DFT results

With PET-OMAD-S (machine-learned potential), we obtain for Ta$_{2}$NbW$_{3}$ in R$\bar{3}$m a mean atomic volume of 17.3 Å³/atom.
Calculations on BaSrCu$_{2}$Ge$_{4}$ in Amm2 ((1,1) superlattice) with DFT-PBEsol yield a mean atomic volume of 21.1 Å³/atom.
Calculations on Rb$_{4}$CuAgP$_{2}$ in C2/m ((1,1) superlattice) with PET-OMAD-S (machine-learned potential) yield a mean atomic volume of 29.2 Å³/atom.
Calculations on OsRuN$_{4}$ in P2/m ((1,1) superlattice) with HSEsol yield a mean atomic volume of 8.7 Å³/atom.
Calculations on SnGeSi6 in P2221 (2 + 2 superlattice) with GFN1-xTB (tight binding) yield a mean atomic volume of 23.3 Å³/atom.
With DFT-HSE06, we obtain for Rb$_{2}$KCu$_{3}$AsP in R3m a mean atomic volume of 26.8 Å³/atom.
Calculations on In8 S2 Se1 Te1 in Pmm2, orthorhombic (2:2 superlattice) with DFT-r2SCAN yield a mean atomic volume of 26.9 Å³/atom.
With DFT-HSE06, we obtain for SrO$_{2}$ in C2/c a mean atomic volume of 15.2 Å³/atom. As measured, SrO2 (I4/mmm) has a volume of 13.76 Å³/atom (diffraction).
Calculations on delafossite CuAlO$_{2}$ in R$\bar{3}$m with DFT-PBEsol yield a mean atomic volume of 9.9 Å³/atom. When it is measured, the volume is 10.04 Å³/atom (diffraction).
Calculations on SnGe$_{4}$C in Cm with DFT-r2SCAN yield a mean atomic volume of 20.4 Å³/atom.
With DFT-r2SCAN, we obtain for TiCo$_{2}$AsP in P$\bar{3}$m1 ((2,2) superlattice) a mean atomic volume of 13.7 Å³/atom.
With DFT-r2SCAN, we obtain for Mg2LiY in P4/mmm (4 + 4 superlattice) a mean atomic volume of 24.3 Å³/atom.
Calculations on Mg$_{2}$Hg$_{4}$S$_{4}$TeSe in Cm with DFT-r2SCAN yield a mean atomic volume of 27.0 Å³/atom.
Calculations on ZrGaSn$_{2}$ in I4/mmm with PET-OMAD-S (machine-learned potential) yield a mean atomic volume of 20.8 Å³/atom.
Calculations on PtAg$_{3}$ in Pm$\bar{3}$m with TM yield a mean atomic volume of 16.2 Å³/atom.
With PET-OMat-S (machine-learned potential), we obtain for HgSnSe in Cmme a mean atomic volume of 29.2 Å³/atom.
Calculations on La4Au3Ga in Pmm2 with DFT-PBEsol yield a mean atomic volume of 26.6 Å³/atom.
Calculations on HfZrGe$_{2}$ in P2$_{1}$/m ((4,4) superlattice) with DFT-HSE06 yield a mean atomic volume of 18.4 Å³/atom.
With DFT-PBEsol, we obtain for Sr$_{2}$Mg$_{4}$CuAu in Amm2 ((1,1) superlattice) a mean atomic volume of 25.0 Å³/atom.
Calculations on NbSeSH in R3m ((2,2) superlattice) with SevenNet-0+D3(BJ) (machine-learned potential) yield a mean atomic volume of 17.1 Å³/atom.
Calculations on FeReAu2Ga4 in Pmm2 (1 + 1 superlattice) with PET-OMat-S (machine-learned potential) yield a mean atomic volume of 16.0 Å³/atom.
With MACE-MPA-0 (machine-learned potential), we obtain for VRu$_{3}$ in Pm$\bar{3}$m a mean atomic volume of 13.8 Å³/atom.
With rSCAN, we obtain for BaSi$_{2}$ in P6/mmm a mean atomic volume of 25.2 Å³/atom. In experiments on BaSi2 (P6/mmm), the volume is 26.87 Å³/atom (diffraction).
With DFT-PBEsol, we obtain for Sc$_{2}$NAs in R$\bar{3}$m a mean atomic volume of 15.0 Å³/atom.